First-principles data

HSE06 gives the (001) surface plane of Au$_{4}$Cu$_{2}$Zn$_{3}$ (C2/m) (11.8 Å thin film) a calculated energy band gap of 0.00 eV. HSE06 predicts that the (010) surface plane of Sc$_{6}$IrAg$_{5}$ (Cmmm) (14.3 Å thin film) has a DOS within ~0.2 eV of E$_{F}$ of 0.570 states/eV per atom. r²SCAN+SOC predicts that the (110) surface plane of Nb$_{5}$Cu (P4/mmm) (4.7 Å thin film) has a WF of 4.40 eV. MACE-MPA-0 (machine-learned potential) predicts that the (11$\bar{2}$0) surface plane of PdNi$_{5}$ (P$\bar{6}$m2) (3.8 Å thin film) has a surface energy of 1.98 J m⁻². HSE06 predicts that the (110) surface of zinc-blende BePo (F-43m) (6.2 Å film) has a calculated energy band gap of 1.52 eV. HSE06 predicts that the (100) surface plane of MgCdS$_{2}$ (P$\bar{4}$m2) (6.1 Å thin film) has a mean nearest-neighbor separation of 2.436 Å, an extent of the slab's atomic coordinates along the surface normal of 4.334 Å and a shortest nearest-neighbor distance of 2.368 Å. HSE06 gives NbW3Mo2 (P4/mmm) a DOS within ~0.2 eV of E$_{F}$ of 0.379 states/eV per atom. r²SCAN+D3(BJ)-ATM predicts that the (100) surface plane of Sr$_{2}$GeAsSb (P$\bar{1}$) (13.5 Å thin film) has a surface energy of 0.61 J m⁻². r²SCAN gives the (001) surface plane of NiGe (P4/nmm) (9.6 Å thin film) a mean nearest-neighbor separation of 2.343 Å, an extent of the slab's atomic coordinates along the surface normal of 8.013 Å and a shortest nearest-neighbor distance of 2.301 Å. HISS+SOC predicts that the (100) surface plane of Sc$_{3}$Pt$_{2}$Al (Immm) (7.1 Å thin film) has a calculated energy band gap of 0.00 eV. HSE06 gives Ti incorporated on the Lu sublattice in scheelite-type LuVO$_{4}$ (I4$_{1}$/a) (1-in-4 replacement) a calculated E$_{LUMO}$ − E$_{HOMO}$ of 1.857 eV, a cell spin magnetic moment of 1 μB and a highest spin moment of any atom of 0.777 μB. LDA gives a neutral Cu vacancy (site 2 of 2) in Cu3AlS4 (I-42m) (40-atom cell, from the pure elements) (remark: doubtful: it includes the strain energy of another functional's geometry) an E$_{form}$ of 1.94 eV. optPBE-vdW predicts that the (001) surface plane of Zr$_{4}$TaN$_{4}$ (I4/m) (9.2 Å thin film) has a WF of 3.24 eV. Measurements on AgTaO3 (R3c) find a volume of 12.10 Å³/atom (diffraction). r²SCAN+rVV10 gives cubic AgTaO$_{3}$ an atomic volume of 12.3 Å³ per atom. SevenNet-0 (machine-learned potential) gives BaMg$_{2}$P$_{2}$O$_{8}$ (P$\bar{3}$) (remark: without LO-TO splitting) a maximum zone-center phonon frequency (no LO-TO splitting) of 1136 cm-1. r²SCAN gives the (11$\bar{2}$0) surface plane of kotulskite (PdTe) (12.5 Å thin film) a WF of 4.78 eV.